First-principles data

| Formula | Symmetry | Case | Method | Remark | Result | observed |
|---|---|---|---|---|---|---|
| TiPt2S3Se3 | Cm | - | r2SCAN+D3(BJ) | - | lattice constant a 18.02 Å; lattice constant b 3.573 Å; lattice constant c 5.736 Å; density 6.938 g/cm³; mean distance to the nearest neighbour 2.413 Å; β of the conventional cell 91.67 ° | - |
| CsLiTeBrCl5 | P1 | - | r2SCAN | - | static dielectric constant 9.0 | - |
| Nb3Ir | Pm-3n | -0.5% biaxial strain in the (001) plane | AM05 | - | density of states within about 0.2 eV of the Fermi level 0.676 states/eV per atom; energy relative to the unstrained cell 1.509 meV/atom; mean in-plane stress, positive in tension -2.683 GPa | - |
| V2Ni2PtPd intermetallic | Pmm2 | (100) biaxial strain, ε = -1.5% | HSE06 | - | calculated band gap 0.00 eV | - |
| Hg2Zn3S2Te3 | Imm2 | - | PET-MAD-S 1.6 (machine-learned potential) | - | shear modulus (Hill average) 19.94 GPa; Young's modulus (Hill average) 52.99 GPa; Poisson's ratio (Hill average) 0.329; longitudinal speed of sound in a polycrystal 3.504 km/s; transverse speed of sound in a polycrystal 1.771 km/s; elastic Debye temperature 196.4 K | - |
| Pd4Te3Se5 | P3m1 | - | LDA | - | density of states within about 0.4 eV of the Fermi level 0.420 states/eV per atom | - |
| Pd2Cu3In3 | P-62m | - | r2SCAN | - | lowest optical phonon at the zone centre (negative if imaginary) 54.05 cm⁻¹ | - |
| rock salt barium monoxide | - | pressurized to 2 GPa | PBEsol | without LO-TO splitting | highest zone-center phonon frequency 94 cm-1 | BaO (Fm-3m) at ambient pressure: highest zone-centre phonon 146 cm⁻¹ (infrared TO mode) |